{"compound": "LaCu4In", "space_group": "F-43m, cubic", "system": "biaxially strained by -1% in the (001) plane", "method": "DFT (r2SCAN)", "atomic volume [Å³ per atom]": 16.5}
{"compound": "MgYAu2Cd2", "space_group": "P-3m1", "system": "+1.5% biaxial strain in the (0001) plane", "method": "hybrid DFT (HSE06)", "atomic volume [Å³ per atom]": 21.8}
{"compound": "YPdIn", "space_group": "P-62m, hexagonal", "method": "TM", "atomic volume [Å³ per atom]": 21.4}
{"compound": "CaLaNO", "space_group": "R3m", "method": "PET-OMat-S (machine-learned potential)", "atomic volume [Å³ per atom]": 16.8}
{"compound": "SnSi4", "space_group": "C2/m", "method": "DFT-PBEsol", "atomic volume [Å³ per atom]": 22.5}
{"compound": "CaAl2Bi2", "space_group": "R-3m", "method": "N12-SX", "atomic volume [Å³ per atom]": 29.8}
{"compound": "Rh2PdZn3", "space_group": "P4/mmm", "system": "+1% biaxial strain in the (100) plane", "method": "DFT (r2SCAN)", "atomic volume [Å³ per atom]": 13.6}
{"compound": "ZrPt2Ag", "space_group": "I4/mmm, tetragonal", "method": "LAK", "atomic volume [Å³ per atom]": 17.7}
{"compound": "La2PtAl3", "space_group": "R-3m, rhombohedral", "method": "PET-MAD-S 1.6 (machine-learned potential)", "atomic volume [Å³ per atom]": 20.9}
{"compound": "chalcopyrite zinc germanium arsenide", "space_group": "I-42d, tetragonal", "method": "HISS", "atomic volume [Å³ per atom]": 22.3, "lab value": "volume = 22.40 Å³/atom (diffraction)"}
{"compound": "CaZn2GaSi", "space_group": "I4mm", "method": "hybrid DFT (HSE06)", "atomic volume [Å³ per atom]": 18.7}
{"compound": "CV2", "space_group": "P-3m1, trigonal", "method": "DFT-PBEsol", "atomic volume [Å³ per atom]": 10.6, "lab value": "CV2 (Pbcn): volume = 10.99 Å³/atom (diffraction)"}
{"compound": "SrHfCu4Al2", "space_group": "P-6m2", "method": "hybrid DFT (HSE06)", "atomic volume [Å³ per atom]": 18.1}
{"compound": "Mg2Ni", "space_group": "I4/mcm, tetragonal", "method": "SevenNet-l3i5 (machine-learned potential)", "atomic volume [Å³ per atom]": 17.2, "lab value": "Mg2Ni (P6222): volume = 17.25 Å³/atom (diffraction)"}
{"compound": "Cs2Sn2PSb", "space_group": "P3m1, trigonal", "method": "DFT (LDA)", "atomic volume [Å³ per atom]": 35.1}
{"compound": "InGaAs2", "space_group": "P3m1, trigonal", "method": "SCAN", "atomic volume [Å³ per atom]": 25.5}
{"compound": "Ba2WO5", "space_group": "C2/c", "method": "DFT-PBEsol", "atomic volume [Å³ per atom]": 16.1}
{"compound": "InGa4Sb5", "space_group": "R3m, rhombohedral", "system": "at a pressure of 6 GPa", "method": "vdW-DF2", "atomic volume [Å³ per atom]": 30.1}
{"compound": "M'-yttrium tantalate", "system": "biaxially strained by -2% in the (100) plane", "method": "DFT-PBEsol", "atomic volume [Å³ per atom]": 11.8, "lab value": "unstrained YTaO4 (P2/c): volume = 12.22 Å³/atom (diffraction)"}
{"compound": "Sc2GeN", "space_group": "P63/mmc", "method": "MS-PBEl", "atomic volume [Å³ per atom]": 15.7}
{"compound": "HfCuZn2", "space_group": "F-43m, cubic", "method": "HSE12", "atomic volume [Å³ per atom]": 15.3}
{"compound": "MgHfSe3", "space_group": "R-3", "method": "DFT-PBEsol", "atomic volume [Å³ per atom]": 23.4}
{"compound": "KIrS2", "space_group": "R3m, rhombohedral", "system": "under uniaxial strain of -1.5% in the [0001] direction", "method": "hybrid DFT (HSE06)", "atomic volume [Å³ per atom]": 19.9}
{"compound": "RbMg4PAs2", "space_group": "P4/mmm, tetragonal", "method": "PET-MAD-S 1.6+D3(BJ) (machine-learned potential)", "atomic volume [Å³ per atom]": 24.7}